DFT results

[PBE+D3(BJ)] Bi4S3Te3 (space group R3m), +1% biaxial strain in the (0001) plane: volume = 29 Å³ per atom
[GGA-PBEsol] Nb2Ti3N5 (space group R-3m), +0.8% biaxial strain in the (10-10) plane: a = 2.998 Å, c lattice constant = 37.82 Å, crystallographic density Dx = 6.715 g/cm³, average nearest-neighbor distance = 2.128 Å, minimum distance from N to its nearest neighbors = 2.093 Å, longest N–neighbour distance in the first coordination sphere = 2.205 Å
[rVV10] MoSnTe4 (space group P3m1): E_f = 0.1 eV per atom
[HSE06@PBE] Al4As3Sb (space group Cm), +4.5% biaxial strain in the (010) plane: calculated band-gap energy = 1.0 eV
[GGA-PBEsol] Ni, spins alternating (111) planes: largest local magnetic moment (spin contribution) = 0.190 Bohr magnetons, total energy minus that of the run with ferromagnetic starting moments = 51.26 meV per Ni atom; vs experiment: Ni (Fm-3m): ordered moment 0.6 μB (for Ni, reduced to saturation at 0 K)
[EAM (force field)] CuNi4Co3 (space group P4mm), +2% uniaxial strain along [100], other dimensions held: strain energy = 3.804 meV atom⁻¹, uniaxial stress (tension positive) = 5.235 GPa
[PBE+D3(BJ)] CuAu-ordered InGaP2 (space group P-4m2): volume = 23 Å³ per atom
[HSE] SiGeO4 (space group I-4m2): calculated band-gap energy = 5.0 eV
[GGA-PBEsol] G-phase Al16Co7Zr6, +0.5% uniaxial strain along [001]: volume = 15 Å³ per atom
[GGA-PBEsol] B2 FeCo (space group Pm-3m): volume = 11 Å³ per atom; vs experiment: volume 11.66 Å³/atom (diffraction)
[GGA-PBE] TiCoAl2 (space group P3m1): lowest zone-centre optic mode frequency (negative when imaginary) = 88.24 cm^-1
[GGA-PBE] HfWSe5 (space group Pmn21), at 2.5 GPa: N(E) within ~0.4 eV of EF = 0.443 states/eV per atom
[GGA-PBE] CdCa6Sr (space group P4/mmm) (remark: doubtful: the k-mesh, or the interpolation on it, may be too coarse): N(E) within ~0.2 eV of EF = 0.994 states/eV per atom
[GGA-PBE] HfTiZr2S8 (space group C2/m): a = 12.39 Å, lattice parameter b = 7.394 Å, c lattice constant = 7.178 Å, crystallographic density Dx = 4.043 g/cm³, average nearest-neighbor distance = 2.500 Å, conventional unit-cell parameter β = 123.8 degrees
[MACE-MPA-0 (machine-learned potential)] PbSrSe2 (space group R-3m): second-order elastic constant C44 = 32.92 GPa, Voigt-Reuss-Hill Poisson ratio ν_VRH = 0.249, longitudinal sound speed in the polycrystalline material = 3.470 km s⁻¹, vt (polycrystal) = 2.006 km s⁻¹, Debye temperature (elastic) = 211.1 K
[GGA-PBE] Ga3InP4 (space group R3m), -1.2% uniaxial strain along [1-100]: me* = 0.09 m0
[PET-MAD-S 1.6+D3(BJ) (machine-learned potential)] SnPbBa2Cl8 (space group P4mm): lowest zone-centre optic mode frequency (negative when imaginary) = -25.45 cm^-1
[DFT-LDA] stannite-type ZnCu2GeTe4: a = 5.914 Å, c lattice constant = 11.72 Å, crystallographic density Dx = 6.285 g/cm³, average nearest-neighbor distance = 2.525 Å, minimum distance from Cu to its nearest neighbors = 2.495 Å, longest Cu–neighbour distance in the first coordination sphere = 2.495 Å; vs experiment: a = 5.999 Å (reported as stannite, Cu/Zn disorder likely, X-ray diffraction), density 6.067 g/cm³ (stannite, 300 K, X-ray)
[r²SCAN] PbGeSi14 (space group P-42m): calculated min. direct gap = 0.168 eV
[DFT-LDA] bridgmanite (MgSiO3): calculated min. direct gap = 6.382 eV; vs experiment: MgSiO3 (enstatite, Pbca): band gap 8.8 eV (300 K, normal-incidence specular reflectance)
[GGA-PBE] AlGaN2O8 (space group C2): a = 6.230 Å, lattice parameter b = 6.450 Å, c lattice constant = 6.610 Å, crystallographic density Dx = 3.160 g/cm³, average nearest-neighbor distance = 1.456 Å, conventional unit-cell parameter β = 90.56 degrees
[GGA-PBE] Al2GaNi2 (space group P3m1): volume = 14 Å³ per atom
[GGA-PBE] L21 SnNiCu2: calculated band-gap energy = 0.0 eV
[PBE+U] Cr2V4O11 (space group C2/m): net spin moment = 0.6 μB per atom